DFT results

We ran r²SCAN+rVV10 on Bi2MnSe4 [C2/m] and found that its maximum local spin magnetic moment μ_spin within a sphere is 4.39 Bohr magnetons.

When Zn3Er [Pnma, no. 62] is calculated with r²SCAN, the C11 is 117 GPa, the C12 is 61.7 GPa, the C13 is 66.4 GPa, the C22 is 156 GPa, the C23 is 47.7 GPa and the C33 is 142 GPa.

When Ag5AsO6 [C2/m] is calculated with r²SCAN, the Ag 4d electron count per atom (filled states) is 9.7, the band center ε_4d − EF of occupied Ag states is -2.90 eV, the As 4s electron count per atom (filled states) is 0.7, the band center ε_4s − EF of occupied As states is -10.10 eV, the As 4p electron count per atom (filled states) is 1.1 and the band center ε_4p − EF of occupied As states is -6.19 eV.

When SnCdTl2O6 [R3, no. 146] is calculated with r²SCAN, the mean atomic volume is 13.6 Å³/atom.

We ran r²SCAN+U on WKCs2F6 [R-3m, no. 166] and found that its Cs 5p electron count per atom (filled states) is 6.0, its DOS-weighted average of E − E_VBM over occupied Cs 5p states is -8.69 eV, its K 3p electron count per atom (filled states) is 6.0, its DOS-weighted average of E − E_VBM over occupied K 3p states is -13.19 eV, its W 5d electron count per atom (filled states) is 3.8 and its DOS-weighted average of E − E_VBM over occupied W 5d states is -2.70 eV.

When TlTi2F7 [Cmmm] is calculated with HSE06, the calculated electronic band gap is 3.16 eV.

When Cr2XeF10 [P-1, no. 2] is calculated with r²SCAN+U+rVV10 shifted to the HSE06 gap, the calculated optical absorption onset relative to Eg is 0.16 eV, the photon energy at which the direct absorption coefficient reaches 10 μm⁻¹ is 5.05 eV, the direct absorption coefficient at 589 nm is 0.00 per μm and the ideal solar cell efficiency for a 0.5 μm thick absorber with direct absorption only is 5.0 %.

We ran r²SCAN on NiFe5 [Cmmm, no. 65] and found that its wavelength at the reflectance minimum is 400 nm and its reflectance at the dip minimum is 49 %.

When Rb2KLaBr6 [P21/c] is calculated with r²SCAN+rVV10, the average QTAIM charge of Rb is 0.86 e, the average QTAIM charge of K is 0.84 e, the average QTAIM charge of La is 2.02 e and the average QTAIM charge of Br is -0.76 e.

When Sr2AgGa3Ge4 [P-4m2] is calculated with r²SCAN, the average QTAIM atomic volume of Sr is 19.6 Å^3, the average QTAIM atomic volume of Ag is 22.1 Å^3, the average QTAIM atomic volume of Ga is 19.3 Å^3 and the average QTAIM atomic volume of Ge is 24.4 Å^3.

When CaB6 [Pm-3m] is calculated with r²SCAN, the shear modulus is 92.3 GPa, the E is 231 GPa, the negative ratio of transverse to axial strain is 0.25, the density ρ is 2.46 g/cc, the bulk modulus is 155 GPa and the elastic anisotropy (universal index) is 3.7. In experiments on it, the Young's modulus is 451.11 GPa (293 K), the density is 2.49 g/cm³ (298 K) and the bulk modulus is 170 GPa (powder, synchrotron XRD in a diamond anvil cell at room temperature).

We ran HSE06 on Hg2CeF8 [I-42m, no. 121] and found that its calculated minimum direct band gap is 3.71 eV, its calculated Eg (with SOC) is 3.42 eV and its calculated lowest direct bandgap including spin-orbit interaction is 3.44 eV.

We ran r²SCAN on Pd4CuSn [C2/m] and found that its Pd 4d PDOS at EF (states/eV/Pd atom) is 0.30, its Cu 3d PDOS at EF (states/eV/Cu atom) is 0.12, its Sn 5s PDOS at EF (states/eV/Sn atom) is 0.14 and its Sn 5p PDOS at EF (states/eV/Sn atom) is 0.31.

When USr3N4 [P2/c, no. 13] is calculated with r²SCAN, the electron effective mass m* is 8.90 m_e.

We ran r²SCAN on InPtRuZr [I-4m2, no. 119] and found that its In 5s electron count per atom (filled states) is 1.1, its band center ε_5s − EF of occupied In states is -6.74 eV, its In 5p electron count per atom (filled states) is 2.3 and its band center ε_5p − EF of occupied In states is -3.61 eV.

When Ba6As2SeS [P2_1/c, no. 14] is calculated with r²SCAN+rVV10, the magnetic moment per atom is 0.00 μB/atom.

When TlEuI3 [Cmcm] is calculated with r²SCAN+rVV10 shifted to the HSE06 gap, the a-axis refractive index at 589 nm is 2.13, the refractive index along the b axis at 589 nm is 2.08 and the n (E ∥ c, λ = 589 nm) is 2.07.

We ran r²SCAN+U+rVV10 shifted to the HSE06 gap on Ti3SBr7 [P3m1, no. 156] and found that its index of refraction at 589 nm for light polarized perpendicular to the c-axis is 2.47 and its n (E ∥ c, λ = 589 nm) is 2.20.

We ran r²SCAN on Sc3Y2Se6 [C2/m, no. 12] and found that its 400–700 nm absorption cross section per volume of a sphere in water in the small-particle limit is 9.1 μm²/μm³ and its 700–1350 nm absorption cross section per volume of a sphere in water in the small-particle limit is 27 μm²/μm³.

When CuDy3GeSe7 [P6_3, no. 173] is calculated with r²SCAN, the C11 is 110 GPa, the C12 is 38.4 GPa, the C13 is 46.1 GPa, the C33 is 56.4 GPa and the C44 is 32.4 GPa.

We ran r²SCAN on Al4CuPtBa2 [Amm2, no. 38] and found that its mean atomic volume is 24.1 Å³/atom.

We ran r²SCAN on AlAu4Ba2Ge3 [P-4m2, no. 115] and found that its free-carrier plasma energy without interband screening is 4.65 eV, its minimum unscreened plasma energy over polarizations is 3.80 eV, its ħω of the lowest plasmon is 11.90 eV, its plasmonic FOM (−Re ε/Im ε) at 633 nm is 0.08, its solar absorptivity of the opaque material is 41 % and its fraction of daylight transmitted by a 10-nm-thick film is 30 %.

When ordered Mg2.5Zn0.5In [P6_3/mmc, no. 194] is calculated with r²SCAN, the mean atomic volume is 22.9 Å³/atom.

When GaPdY [Pnma, no. 62] is calculated with r²SCAN, the optical reflectivity R at 450 nm is 41 %, the optical reflectivity R at 550 nm is 51 %, the optical reflectivity R at 633 nm is 61 % and the optical reflectivity R at 650 nm is 62 %.